We ran PET-MAD-S 1.6 (machine-learned potential) on Ti4AlN3 (P6_3/mmc, no. 194) and found that its volume is 11.3 A^3/atom. In the lab, it shows a volume of 11.33 Å³/atom (diffraction). We ran PBE+U on Li2FeCr3O8 (Cc, no. 9) and found that its volume is 10.2 A^3/atom. When MnCoNiAl (P4mm, no. 99) (shear strain of +2.25% between the [110] and [001] directions) is calculated with DFT (PBE), the DOS near EF (about ±0.2 eV) is 0.482 states/eV per atom, the degree of spin polarisation around EF is 31.76 % and the maximum local spin moment is 3.088 μ_B. We ran PBE+D3(BJ) on Rb2CaH2Cl2 (P4/mmm, no. 123) and found that its lowest zone-centre optic mode frequency (negative when imaginary) is 41.43 1/cm, its mean clamped-ion dielectric constant is 2.526, its long-wavelength index of refraction (isotropic average) is 1.589 and its signed birefringence (nε − nω) is -0.075. We ran PET-MAD-S 1.6+D3(BJ) (machine-learned potential) on Ca3MgF8 (Cmmm, no. 65) ((010)-plane biaxial strain: -3%, cell clamped out of plane) and found that its strain energy is 17.63 meV per atom and its mean in-plane stress σ∥ (positive = tensile) is -8.052 GPa. When InGaS2 (P6_3mc, no. 186) (biaxially strained by -1.5% in the (0001) plane) is calculated with PBE+D3(BJ), the calculated band gap is 1.32 eV. We ran PET-OMat-S (machine-learned potential) on Rb4ZrSe4 (P-43m, no. 215) (biaxially strained by +1% in the (110) plane) and found that its strain energy is 0.539 meV per atom and its mean in-plane stress σ∥ (positive = tensile) is 0.216 GPa. When AuN2 (Fmmm) is calculated with DFT (LDA), the DOS near EF (about ±0.2 eV) is 0.679 states/eV per atom and the average band velocity magnitude at EF is 3.938 10⁵ m/s. We ran HSE06@PBE on HfWO5 (Pmm2, no. 25) ((001)-plane biaxial strain: +2%, cell clamped out of plane) and found that its calculated minimum direct band gap is 1.685 eV. When SrGeCO (P3m1, no. 156) is calculated with SCAN, the electron effective mass is 0.15 m_0. We ran PET-OMat-S (machine-learned potential) on NaGaP2S7 (C2, no. 5) and found that its E_form is -0.45 eV atom⁻¹. When GdPtSi2 (Immm, no. 71) is calculated with PBE+U, the total magnetic moment per atom is 0.00 Bohr magnetons per atom. We ran DFT (PBE) on In2GaSb2As (Imm2, no. 44) and found that its lowest zone-centre optic mode frequency (negative when imaginary) is 39.94 1/cm. When Fe4Co3Mn (Cmmm) is calculated with MACE-MPA-0 (machine-learned potential), the E_form is 0.01 eV atom⁻¹. We ran SevenNet-l3i5 (machine-learned potential) on L12 Pt3Fe (Pm-3m) (remark: not the ground state) and found that its incompressibility is 302 GPa. When Si2GeO6 (C222) (at 2.5 GPa) is calculated with DFT (PBEsol), the volume is 14.4 A^3/atom. When hafnium titanate (HfTiO4) (P2_1, no. 4) is calculated with CHGNet 0.3.0 (machine-learned potential) (remark: doubtful: it relaxed to a cell whose proportions differ from the given one's by over 8%), the volume is 11.5 A^3/atom. When B2 CoGa (Pm-3m, no. 221) is calculated with DFT (PBEsol), the DOS near EF (about ±0.2 eV) is 0.599 states/eV per atom and the average band velocity magnitude at EF is 2.742 10⁵ m/s. We ran PET-OMAD-S (machine-learned potential) on gamma-Si3N4 (Fd-3m) (+0.8% biaxial strain in the (110) plane) and found that its strain energy is 2.505 meV per atom and its mean in-plane stress σ∥ (positive = tensile) is 5.952 GPa. We ran MACE-MPA-0 (machine-learned potential) on MgZnHf2O6 (R3, no. 146) and found that its E_form is -3.07 eV atom⁻¹. When GaAlNAs (P3m1, no. 156) (biaxially strained by -1% in the (0001) plane) is calculated with PET-MAD-S 1.6 (machine-learned potential), the volume is 16.3 A^3/atom. When ZrTi3Si2Ge2 (Pm, no. 6) (biaxially strained by -1.5% in the (001) plane) is calculated with DFT (r2SCAN), the DOS near EF (about ±0.2 eV) is 0.364 states/eV per atom, the strain energy is 6.146 meV per atom and the mean in-plane stress σ∥ (positive = tensile) is -4.000 GPa. We ran DFT (r2SCAN) on SnTiC2 (R-3m, no. 166) and found that its DOS near EF (about ±0.2 eV) is 0.168 states/eV per atom and its average band velocity magnitude at EF is 5.005 10⁵ m/s. We ran PBE+U on Rb3MnNiO4 (Cmcm) and found that its volume is 19.0 A^3/atom. When In3GaSe4 (P3m1, no. 156) (biaxially strained by -2% in the (0001) plane) is calculated with PBE+D3(BJ), the volume is 27.4 A^3/atom. When Y2AlP3 (P-6m2, no. 187) is calculated with PET-OMAD-S (machine-learned potential), the lowest zone-centre optic mode frequency (negative when imaginary) is 68.21 1/cm. We ran DFT (PBEsol) on HfTiN2 (P4/mmm) (+1.2% shear strain between [100] and [001]) and found that its DOS near EF (about ±0.2 eV) is 0.400 states/eV per atom and its average band velocity magnitude at EF is 7.522 10⁵ m/s. We ran DFT (PBE) on PbC3O8 (Cmmm, no. 65) and found that its E_form is 0.06 eV atom⁻¹. We ran DFT (PBEsol) on InGa3As4 (Cm) and found that its mean bond length between the As site and its 4 nearest neighbours is 2.499 Å. When YLaAl2O6 (P-3m1, no. 164) is calculated with MACE-MPA-0+D3(BJ) (machine-learned potential), the volume is 12.6 A^3/atom. When CsCl-type LiAg (Pm-3m) is calculated with DFT (PBEsol), the m.p. is 628.8 K and the Poisson's ratio (Hill) is 0.364. We ran DFT (PBEsol) on Ni2GeSi (P2_1/m, no. 11) (at 7.5 GPa) and found that its cell length a is 5.120 Å, its b-axis length is 3.381 Å, its length of lattice vector c is 5.532 Å, its crystallographic density Dx is 7.563 g/cm3, its average nearest-neighbour interatomic distance is 2.269 Å and its minimum first-shell coordination distance d_min of Si is 2.245 Å.